Computed values

DFT-PBEsol run on SrNb6O16 (strontium niobium oxide) (Amm2, no. 38) finished: theoretical Eg^dir = 2.433 eV
hybrid DFT (HSE06) run on cubic SrTiO3 (Pm-3m, no. 221), under biaxial strain of +2.4% in the (111) plane, other dimensions fixed finished: theoretical Eg^dir = 3.481 eV [measured: unstrained SrTiO3 (Pm-3m): smallest direct gap 3.85 eV (spectroscopic ellipsometry at room temperature)]
HSEsol run on BiSCl (P3m1, no. 156) finished: theoretical Eg^dir = 2.278 eV [measured: BiSCl (Pnma): band gap 1.89 eV (experimental value quoted from Springer Materials)]
DFT (r2SCAN) run on ordered CaS0.5Se0.5 (I-42d, no. 122) finished: theoretical Eg^dir = 3.733 eV
r²SCAN+D3(BJ) run on rhombohedral Sb2Te3 (R-3m), +1.12% shear strain between [1-100] and [0001] finished: theoretical Eg^dir = 0.285 eV
MN15 run on Ba2CuInO3S (P4/nmm, no. 129), +1.5% shear, axes [110] and [001] (remark: doubtful: the cells may differ in a second way, such as a distortion that only some of them made, so their differences needn't come from the stated change) finished: theoretical Eg^dir = 3.376 eV
DFT (r2SCAN) run on Al2S3 (aluminum sulfide) (Cm, no. 8), using the Ga2S3 cell parameters finished: theoretical Eg^dir = 2.247 eV [measured: unstrained Al2S3 (α, P61): band gap 4.1 eV (300 K)]
hybrid DFT (HSE06) run on Al2CuAgO4 (P-6m2) finished: theoretical Eg^dir = 3.579 eV
HSE06+D3(BJ) run on C2H8ClN5O (P-1, no. 2) finished: theoretical Eg^dir = 5.987 eV
GW (G₀W₀@r²SCAN) run on C10H10Br2CdN6O2 (P-1, no. 2), using the C10H10Cl2CdN6O2 cell parameters finished: theoretical Eg^dir = 4.654 eV
r²SCAN+rVV10 run on La2WO6 (Pmn21), -2.25% biaxial strain in the (001) plane finished: theoretical Eg^dir = 3.216 eV
GLLB-SC run on RhC6N6H3 (P-31m, no. 162), under biaxial strain of +2.4% in the (0001) plane, other dimensions fixed finished: theoretical Eg^dir = 7.200 eV
TASK run on MgGeTe2 (P4/mmm, no. 123) (remark: doubtful: the gap is so narrow that the bands may be crossed or inverted) finished: theoretical Eg^dir = 0.089 eV
GW (G₀W₀@PBE) run on MgTiO3 (magnesium titanium oxide) (P4mm, no. 99), using the MgHfO3 cell parameters finished: theoretical Eg^dir = 5.415 eV [measured: unstrained MgTiO3 (geikielite, R-3): band gap 3.7 eV]
DD-RSH-CAM run on ScPO4 (P6222), on the lattice of AlPO4 finished: theoretical Eg^dir = 9.661 eV
hybrid DFT (HSE06) run on Pb3SnCd2Te6 (P3m1) (remark: doubtful) finished: theoretical Eg^dir = 0.984 eV
hybrid DFT (HSE06) run on Cu2CdSiTe4 (Ama2, no. 40) finished: theoretical Eg^dir = 1.239 eV, harmonic mean of the directional hole effective masses = 0.257 m₀
hybrid DFT (HSE06) run on ScHOSe (P21/m, no. 11) finished: theoretical Eg^dir = 2.965 eV
GW (G₀W₀@r²SCAN) run on ordered Si0.375Ge0.625 (R3m, no. 160), (0001) biaxial strain, ε = +3% finished: theoretical Eg^dir = 0.569 eV
PBEsol+D3 run on Mg3SnSi2O8 (C2/m, no. 12), (100) biaxial strain, ε = +1% finished: theoretical Eg^dir = 2.599 eV
DFT-PBEsol run on Ruddlesden–Popper Ba3Hf2S7 (I4/mmm, no. 139), +1.2% shear, axes [110] and [001] finished: theoretical Eg^dir = 0.807 eV
HSE06@PBE run on KCNO (Pbcm, no. 57) finished: theoretical Eg^dir = 6.243 eV
DFT (LDA) run on Cs2SiF6 (Fm-3m, no. 225) finished: theoretical Eg^dir = 7.019 eV
vdW-DF2 run on ordered Sr0.75Ca0.25O3 (C2, no. 5) finished: theoretical Eg^dir = 2.381 eV